KTl2TaSe4 (I-42m) by GGA-PBEsol → formation enthalpy -0.71 eV per atom
ZnSnO3 (Amm2) by r²SCAN → calculated Eg 0.93 eV; vs lab value: ZnSnO3 (R-3): optical gap 3.7 eV (at an unstated temperature, by optical absorption)
CoIr5Ni3 (P31m) by r²SCAN → net magnetization 0.52 μ_B/atom
GdScCu2O2Te2 (P4mm) by MACE-MPA-0 (machine-learned potential) → elastic tensor component C11 129.6 GPa, elastic tensor component C12 36.50 GPa, elastic tensor component C13 45.95 GPa, elastic tensor component C33 91.74 GPa, elastic tensor component C44 -16.30 GPa